* B20 MnSi, +0.75% biaxial strain in the (001) plane: r²SCAN cell volume per atom 12 Å³ per atom [experimental value: unstrained MnSi (P213): volume = 11.84 Å³/atom (diffraction)]
* cubic RuCuTi2 [Fm-3m, #225]: optB88-vdW mean density of states in a window of roughly ±0.2 eV centred on EF 0.828 states/eV per atom, average electron speed at the Fermi level 3.031 10⁵ m/s